Task: estimate the MACE-MPA-0 (machine-learned potential) result for Co1 In2 Si2 in C2/m.
Answer: volume 17.4 Å³ per atom

Task: estimate the MACE-MPA-0 (machine-learned potential) result for AlPb2TaO6 in Fm-3m.
Answer: volume 12.5 Å³ per atom

Task: estimate the DFT (PBEsol) result for Hg1 Pb2 Se1 Te3 Zn1 in Pmm2.
Answer: volume 36.4 Å³ per atom

Task: estimate the PBE+U result for Co1 Cr1 Cs1 O4 in Pmmn.
Answer: volume 14.6 Å³ per atom

Task: estimate the hybrid DFT (HSE06) result for Hf1 I2 Se1 in R3m.
Answer: volume 37.5 Å³ per atom

Task: estimate the hybrid DFT (HSE06) result for Ag2O in Fd-3m.
Answer: volume 36.0 Å³ per atom
When Ag2O (Pn-3m) is measured, the volume is 17.98 Å³/atom (diffraction).

Task: estimate the CHGNet 0.3.0 (machine-learned potential) result for Co1 O6 Pd1 Sr1 in P-31c.
Answer: volume 13.5 Å³ per atom

Task: estimate the hybrid DFT (HSE06) result for Al4CO4 in Cmc21.
Answer: volume 12.4 Å³ per atom
In experiments on it, the volume is 12.46 Å³/atom (diffraction).

Q: What does optB88-vdW give for Al2 Cu1 Ir1 in Cmme (at 1.5 GPa)?
A: The volume is 13.7 Å³ per atom.

Task: estimate the DFT (r2SCAN) result for Ca8 Cd1 Ga1 Zn6 in Cmmm.
Answer: volume 24.8 Å³ per atom

Q: What does DFT (r2SCAN) give for ordered Hf1.5Zr0.5C in Pm?
A: The volume is 16.5 Å³ per atom.

Q: What does DFT (r2SCAN) give for Al1 Re2 V3 in P4/mmm?
A: The volume is 14.0 Å³ per atom.

Q: What does DFT (PBEsol) give for Al1 Rh2 W1 in P4/mmm (+1% biaxial strain in the (100) plane)?
A: The volume is 14.0 Å³ per atom.

Q: What does PET-MAD-S 1.6 (machine-learned potential) give for La4ZnAg5 in Amm2?
A: The volume is 25.8 Å³ per atom.

Q: What does DFT-LDA give for Ba2 Ir1 O4 in I4/mmm?
A: The volume is 14.6 Å³ per atom.

Q: What does DFT (r2SCAN) give for Mg2 N3 P1 in Cmc2_1 (-2.4% uniaxial strain along [010])?
A: The volume is 10.6 Å³ per atom.
When unstrained Mg2 N3 P1 (Cmc21) is measured, the volume is 10.87 Å³/atom (diffraction).

Q: What does PET-OMat-S (machine-learned potential) give for Pd5 Re1 in Cmmm?
A: The volume is 15.1 Å³ per atom.

Q: What does MACE-MPA-0 (machine-learned potential) give for Ba2 Co1 La1 O6 in Fm-3m?
A: The volume is 15.0 Å³ per atom.

Q: What does hybrid DFT (HSE06) give for Mg2GdLi in I4/mmm?
A: The volume is 24.9 Å³ per atom.

Q: What does PET-MAD-S 1.6+D3(BJ) (machine-learned potential) give for C2H6N4Se2 in P2_1/c (at 4.5 GPa) (remark: doubtful: it relaxed to a cell whose proportions differ from the given one's by over 8%)?
A: The volume is 9.4 Å³ per atom.

Q: What does DFT (PBEsol) give for W4Ru2CoCu in Amm2 (+1% uniaxial strain along [001])?
A: The volume is 14.0 Å³ per atom.

Q: What does optPBE-vdW give for Y6OsO12 in R-3?
A: The volume is 13.8 Å³ per atom.

Task: estimate the r²SCAN+SOC result for Ca1 La1 Se2 in P4/mmm (+1.5% biaxial strain in the (001) plane).
Answer: volume 28.2 Å³ per atom

Task: estimate the DFT (PBEsol) result for Ir3 Si1 in I4/mcm (-1% biaxial strain in the (110) plane).
Answer: volume 13.4 Å³ per atom